| Crystal | Symmetry | System | experimental value | Theory | Remark | Result |
|---|---|---|---|---|---|---|
| SnSi6C7 | R3m | Si-site Ga (GaSi) (site 4 of 6), Ga doping level: 16.7% | - | GGA-PBE | - | theoretical largest energy gap near the Fermi level 0.358 eV; theoretical energy of the lowest unoccupied state relative to the highest occupied state 0.000 eV |
| ordered W0.5Mo0.5S2 | C2/m | - | W0.5Mo0.5S2 (alloy, P63/mmc): band gap 1.4 eV (photoluminescence at ambient conditions) | HSE06@PBE | - | theoretical energy band gap 1.31 eV |
| Ni2CoMnB2 | Fmm2 | (110)-oriented surface, film 7.2 angstroms in thickness | - | PW91 | - | work function 4.25 eV |
| ordered Ta0.25Nb0.75N | P-6m2 | neutral antisite Ta on the Nb sublattice (TaNb) (site 2 of 2), supercell of 32 atoms | - | MS2 | - | DOS near E_F (about ±0.4 eV) 0.178 states/eV per atom |
| AlGa3N4 | Pm-3m | - | - | MACE-MPA-0 (machine-learned potential) | - | formation energy per atom -0.31 eV/atom |
| NiCuAl | - | (110) film, about 12 Å thick, with Sn for the outermost Al | - | GGA-PBEsol | - | mean nearest-neighbour (NN) spacing 2.436 angstrom; thickness excluding van der Waals radii 11.19 angstrom; shortest interatomic distance between a substituted site and the remainder of the film 2.520 angstrom |
| Al6Co7Ti | P4/mmm | - | - | PET-OMat-S (machine-learned potential) | - | C44 123.3 GPa; isotropic Poisson ratio (VRH) 0.287 |
| β-zirconium monosilicide | - | neutral H interstitial defect (H_{i}), supercell of 24 atoms | - | GGA-PBE | doubtful: the average over energy may be far from the value at the Fermi level itself, and can even change the other way | DOS near E_F (about ±0.4 eV) 0.340 states/eV per atom |
| ordered TiSi0.5Ge0.5 | C2/m | (100)-oriented surface, film 11.1 angstroms in thickness | - | GGA-PBEsol | - | work function 3.76 eV |
| ordered LuTa0.5Nb0.5O4 | P2 | neutral antisite Nb on the Lu sublattice (NbLu) (site 2 of 2), 24-atom cell, chemical potentials of the pure elements | - | GGA-PBE | doubtful: it includes the strain energy of another functional's geometry | E_f 4.77 eV |
| NiCoRu | P3m1 | (11-20)-oriented surface, film 3.9 angstroms in thickness | - | GGA-PBE | - | DOS near E_F (about ±0.2 eV) 1.609 states/eV per atom; spin polarisation near the Fermi level -35.82 %; largest atomic spin magnetic moment 1.889 Bohr magnetons |
| brookite titanium dioxide | - | (010)-oriented surface, film 9.2 angstroms in thickness | TiO2 (phase not stated): electron affinity 4 eV | LDA | - | E_vac − E_CBM 5.70 eV |
| ordered GaTe0.5Se0.25S0.25 | Pm | free-standing 2D crystal, 2-layer | - | HSE06@PBE | - | theoretical E_g (direct) 1.690 eV |
| ordered Mg0.5Zn0.5O | P3m1 | (11-20)-oriented surface, film 9.8 angstroms in thickness | - | GGA-PBEsol | - | ionization potential (IP) 5.76 eV |
| ordered In0.5Ga0.5Se | R3m | free-standing 2D crystal, 1-layer | - | PBE+D3(BJ) | doubtful | E_vac − E_CBM 4.28 eV |
| In3AgNi | P3m1 | (11-20)-oriented surface, film 9.3 angstroms in thickness | - | GGA-PBEsol | - | DOS near E_F (about ±0.2 eV) 0.474 states/eV per atom |